crystal  space group  system  functional  remark  result  expt.
CuSO4·5H2O  P-1  -  PBE+D3  -  heat of formation -1.08 eV/atom  formation enthalpy -2279.6 kJ/mol for CuSO4(H2O)5 (chalcanthite, 298.15 K)
siderite (FeCO3)  R-3c  -  r2SCAN+U  in the listed cell's axes, as a mean over any domains of the calculated C2/c structure  elastic stiffness c11 229 GPa; elastic stiffness c12 116 GPa; elastic stiffness c13 81.5 GPa; elastic stiffness c33 144 GPa; elastic stiffness c44 39.3 GPa; elastic stiffness c66 56.8 GPa  C11 229 GPa (by Brillouin spectroscopy), C12 112 GPa (by Brillouin spectroscopy), C13 75 GPa (by Brillouin spectroscopy), C33 125 GPa (by Brillouin spectroscopy), C44 41 GPa (by Brillouin spectroscopy), C66 59 GPa (give or take 3, by Brillouin spectroscopy)
CdI2-type GeI2  P-3m1  -  B3LYP  it relaxed far from the starting structure  calculated E_g^dir 3.66 eV  band gap 2.59 eV (optical measurement)
α-Fe2O3  -  -  rev-vdW-DF2  -  elastic stiffness c33 268 GPa; elastic stiffness c44 69.0 GPa; elastic stiffness c66 77.5 GPa  C33 299.2 GPa (single crystal, 298 K, ultrasonic), C44 85.3 GPa (hematite, single crystal, natural crystal, slightly imperfect), C66 93.5 GPa (hematite, single crystal)
cubic Laves phase Co2Zr  -  -  optB88-vdW  -  net spin moment 0.00 μ_B/atom  -
InPd  Pm-3m  -  PBE+D3  -  longitudinal sound speed c_l 4.09 km s⁻¹; shear wave velocity 1.82 km s⁻¹; characteristic Debye temperature Θ 230 K  -
K2Mn(SO4)2·2H2O  P-1  r2SCAN+U relaxed structure  LC-ωPBE  -  calculated E_g^dir 11.68 eV  -
cubic CoSe2  Pa-3  -  rev-vdW-DF2  -  longitudinal sound speed c_l 5.15 km s⁻¹; shear wave velocity 3.10 km s⁻¹; characteristic Debye temperature Θ 402 K  Debye temperature 345 K (calorimetric, low-temperature specific heat)